Simulation summary

According to r²SCAN, Nb14WPd in Cmmm has a D(EF) with spin-orbit interaction of 0.94 per eV per atom.

At the r2SCAN+U level, Ba2MgNpO6 in Fm-3m shows an average Bader charge of Ba of 1.59 e, an average Bader charge of Mg of 1.76 e, an average Bader charge of Np of 2.74 e and an average Bader charge of O of -1.28 e.

At the r2SCAN shifted to the HSE06 gap level, Na2PmHoS4 in P2/m (remark: 4f levels left out) shows an energy at which direct absorption first reaches 1 per micrometre of 3.78 eV, a calculated excess of the optical onset over the energy gap of 0.66 eV, an energy at which direct absorption first reaches 10 per micrometre of 3.90 eV, a direct absorption coefficient at 589 nm of 0.00 per μm and a limiting efficiency of a 0.5-micrometre-thick solar cell based on the direct absorption spectrum of 0.7 %.

At the HSE06 level, AgPb2IBr4 in C2/m shows a calculated band gap of 3.26 eV.

According to r²SCAN, CaIn2GaSn in Cmcm has an E_f of -0.27 eV per atom.

According to r²SCAN, Eu2Os3B5 in C2 has a single-crystal elastic constant C44 of 118 GPa, a single-crystal elastic constant C55 of 34.5 GPa, a single-crystal elastic constant C66 of 44.7 GPa, a single-crystal elastic constant C15 of -17.2 GPa, a single-crystal elastic constant C25 of -11.9 GPa and a single-crystal elastic constant C35 of -21.7 GPa.

According to r2SCAN+rVV10, YVSe4 in P-1 has a CBM effective mass of 2.20 m₀.

At the r²SCAN level, VAu4 in I4/m shows a largest local spin moment inside an integration sphere of 2.39 μB. Measurements on VAu4 (I4/m) find an ordered moment of 1 μB (for V, pulsed-field magnetization).

According to r²SCAN, HfZrPt in Fmmm has an average Bader charge of Hf of 1.00 e, an average Bader charge of Zr of 0.99 e and an average Bader charge of Pt of -2.00 e.

According to HSE06, C14H10BrN3O3 in P1 has a calculated band gap of 3.05 eV.

According to r2SCAN+U, BiFe2OsO8 in Cmmm has a main component Vzz of the EFG tensor at Bi of 36.8 ×10²¹ V/m², an asymmetry parameter η of the Bi EFG tensor of 0.64, a magnitude of the Bi quadrupole coupling constant of 375 MHz, a Bi NQR frequency ν_NQR (highest line) of 60.4 MHz, a main component Vzz of the EFG tensor at Fe of 2.86 ×10²¹ V/m² and an asymmetry parameter η of the Fe EFG tensor of 0.21.

According to r²SCAN, FeB4 in P6_3/mmc (remark: metallic, and in good metals electrons carry most of the heat) has a Pugh's ratio B/G of 1.20, a speed of sound (longitudinal) of 10.7 km/s, a S-wave velocity VS of 6.71 km/s, a mean sound velocity vm of 7.39 km/s, a Debye characteristic temperature of 1142 K and a lower limit of lattice thermal conductivity of 3.6 W/(m K).

According to r²SCAN, ordered Hf2Sn0.5Si0.5C in P-6m2 has an atomic volume of 16.4 Å³ per atom.

According to r2SCAN+U, CuTi2O5 in C2/c has an average Bader charge of Cu of 1.27 e, an average Bader charge of Ti of 2.37 e and an average Bader charge of O of -1.20 e.

At the r²SCAN level, Fe3RhAl4 in P4/mmm shows an average Bader charge of Fe of -1.43 e, an average Bader charge of Rh of -2.23 e and an average Bader charge of Al of 1.63 e.

At the r²SCAN level, YAgZn4 in P6/mmm shows a ρλ along the worst axis of 12.1 ×10⁻¹⁶ Ω m².

According to r²SCAN, Li2ThP2 in P-3m1 has a valence-band hole effective mass within the ab plane of 0.76 m₀ and a hole effective mass along the c axis of 1.2 m₀.

According to r2SCAN+rVV10, C12H9ClN2O4 in P-1 has a single-crystal elastic constant C11 of 30.6 GPa, a single-crystal elastic constant C12 of 11.9 GPa, a single-crystal elastic constant C13 of 12.7 GPa, a single-crystal elastic constant C22 of 18.1 GPa, a single-crystal elastic constant C23 of 12.4 GPa and a single-crystal elastic constant C33 of 29.6 GPa.

According to r²SCAN, Y2Ru2O7 in Fd-3m has a bulk modulus of 208 GPa.

According to r2SCAN+rVV10, Cs2PaNpS4 in P2/m has a Np 5f electron count per atom (filled states) of 4.2, a normalized first moment of the occupied Np 5f projected density of states about EF of -1.24 eV, a S 3p electron count per atom (filled states) of 4.7 and a normalized first moment of the occupied S 3p projected density of states about EF of -4.03 eV.

According to r²SCAN, Hf6GaSn in Pm-3 has a calculated band gap of 0.00 eV.

According to r²SCAN, LiNbTe3O12 in P2 has an energy offset between the first and second valence bands of 0.17 eV.

At the r²SCAN level, Co6Ga5 in C2/m shows a plasma energy of 3.42 eV, a root mean square (RMS) electron velocity on the Fermi surface of 4.37 ×10⁵ m/s, a product of resistivity and mean free path of 22.7 ×10⁻¹⁶ Ω m², a lowest plasma frequency ωp of 3.07 eV, a maximum plasma frequency of 3.64 eV and a best-axis ρλ of 20.1 ×10⁻¹⁶ Ω m².

According to r²SCAN, Y3Co2Pd in P4/mmm has an unscreened Drude plasma energy of 4.49 eV, a minimum unscreened ħω_p over polarizations of 4.14 eV, a lowest plasmon energy of 11.90 eV, a solar-weighted absorptance of an optically thick sample of 48 %, a daylight transmittance of a 10 nm film of 28 % and a hyperbolic window width of 0.00 eV.